Simulation summary

Crystal, Space group, Case, Theory, Remark, Result, observed
Ca1 Mn1 Si1, "P4/nmm, tetragonal", "(100) slab, 7.9 Å thick layer", DFT-PBE, -, mean distance to the closest neighbouring atom 2.545 Å; z_max − z_min of the slab's atomic positions 6.320 Å; minimum interatomic distance 2.289 Å, -
As1 In3 Sb2, "P-3m1, trigonal", "(10-10) slab, 10.6 Å thick layer", DFT-r2SCAN, doubtful, density of electronic states g(E) within roughly 0.2 eV on either side of the Fermi level 0.362 states/eV per atom, -
WO3, Cmcm, "neutral W vacancy, 32-atom cell, W-rich", DFT-PBE, doubtful: the cell isn't fully relaxed, formation enthalpy 13.7 eV, -
Ti2NbN3, I4/mmm, "(001) surface, 6.4 Å film", DFT-PBEsol, -, work function φ 3.2 eV, -
O1 Pb4 S1 Se1 Te1, "P2/m, monoclinic", -, DFT-PBEsol, -, mean atomic volume 27 Å³ per atom, -
Co1 Hf2 Mn1, "P4/mmm, tetragonal", "(110) slab, 6.6 Å thick layer", DFT-PBEsol, doubtful, surface formation energy 2.5 J/m^2, -
ordered In₀.₅Ga₀.₅Se, "P6₃mc, hexagonal", "neutral vacant selenium site (next to 3 In), relative to the pure elements, supercell of 32 atoms", PBE+D3(BJ), -, formation enthalpy 2.0 eV, -
Al2 Ga6 S2 Se3 Te3, "Pm, monoclinic", -, DFT-r2SCAN, doubtful: it includes the strain energy of another functional's geometry, excess enthalpy over a mechanical mixture of Pm Ga₈Te₃Se₃S₂ and Pm Al₈Te₃Se₃S₂ 1.721 meV atom⁻¹, -
InS, P63/mmc, -, PET-MAD-S 1.6+D3(BJ) (machine-learned potential), -, mean atomic volume 26 Å³ per atom, InS (Pnnm): volume 23.29 Å³/atom (diffraction)
ordered Sn₀.₂Si₀.₈C, "P3m1, trigonal", "neutral vacant silicon site (site 2 of 4), 30-atom simulation cell", DFT-PBEsol, "doubtful: the moment doesn't fit the electron count, so bands are partly filled on this k-mesh", cell spin magnetic moment 1.118 μB; maximum local spin moment 0.240 μB, -
wurtzite AgBr, P63mc, "(11-20) surface, 13.1 Å film", DFT (LDA), -, EA 5.0 eV, AgBr (Fm-3m): electron affinity 3.5 eV (p-type)
Na1 Th3, "Pm-3m, cubic", "neutral vacant sodium site, 32-site supercell, μ_Na at the Na-rich limit", SevenNet-l3i5 (machine-learned potential), -, formation enthalpy -0.2 eV, -
F6 K2 Mg1 Zn1, "Fm-3m, cubic", -, r2SCAN+D3(BJ), -, G_VRH 46.09 GPa; Hill Young's modulus EH 116.8 GPa; largest normal-mode wavenumber at the simulation cell's Brillouin-zone center 536.3 1/cm; excess enthalpy over a mechanical mixture of Pm-3m KMgF₃ and Pm-3m KZnF₃ 1.270 meV atom⁻¹; Poisson's ratio νH in the Hill approximation 0.267; longitudinal wave speed cL in a polycrystal 6.289 km s⁻¹, -
Se2 W1, -, "tungsten-site niobium in a sheet, 11.1% Nb-doped", DFT (LDA), doubtful, cell spin magnetic moment 0.390 μB; maximum local spin moment 0.043 μB, -
CuO, P42/mmc, "(101) surface, 7.6 Å film", DFT-PBEsol, -, mean distance to the closest neighbouring atom 1.855 Å; z_max − z_min of the slab's atomic positions 6.074 Å; minimum interatomic distance 1.820 Å, -
2H-CuAlO₂, "P6₃/mmc, hexagonal", "aluminum-site gallium, -1% (0001) epitaxial strain, dopant fraction 1/8", DFT-PBEsol, -, unit-cell parameter a 2.821 Å; unit cell dimension c 11.36 Å; avg. dopant–NN distance (6 neighbors) 1.953 Å; ΔV_atom/V_atom 0.370 %, -
zinc-blende HfC, -, "(110) slab, 3.5 Å thick layer", DFT-PBEsol, -, EA 3.2 eV, -
AgGaTe2, I-42d, -, DFT-PBE, -, D_calc 5.678 g/cc; mean distance to the closest neighbouring atom 2.711 Å; unit-cell parameter a 6.407 Å; unit cell dimension c 12.33 Å; mean bond length at the Ga site for 4-fold coordination 2.680 Å, "density 6.05 g/cm³ (chalcopyrite, X-ray), a = 6.301, c = 11.96 Å (chalcopyrite, 298 K)"
Mg1 Ni2 O3, "P-3m1, trigonal", "(10-10) slab, 10.3 Å thick layer", DFT-PBEsol, -, work function φ 4.9 eV, -
SrCu2O2, I41/amd, "N substituting for O, 12.5% N", DFT-PBE, -, unit-cell parameter a 5.556 Å; unit cell dimension c 9.851 Å; avg. dopant–NN distance (2 neighbors) 1.809 Å, -
Pt3 S2 Se4, "P-3m1, trigonal", "platinum-site aluminum (next to 6 Se), 1 out of 12", MACE-MPA-0 (machine-learned potential), doubtful: it includes the strain energy of another functional's geometry, substitution energy E_sub -0.9 eV, -
ordered Ga₀.₅Al₀.₅N, "P4/mmm, tetragonal", "(110) slab, 14.5 Å thick layer", DFT-PBEsol, -, surface formation energy 1.2 J/m^2, -
C2 N1 Ta6, "P312, trigonal", "neutral vacant tantalum site, 27-atom simulation cell", DFT-PBE, -, density of electronic states g(E) within roughly 0.4 eV on either side of the Fermi level 0.413 states/eV per atom, -
ordered Cd₀.₂Hg₀.₈S, "Imm2, orthorhombic", "(100) slab, 4.2 Å thick layer", DFT-HSE06, -, computed electronic band gap 2.2 eV, -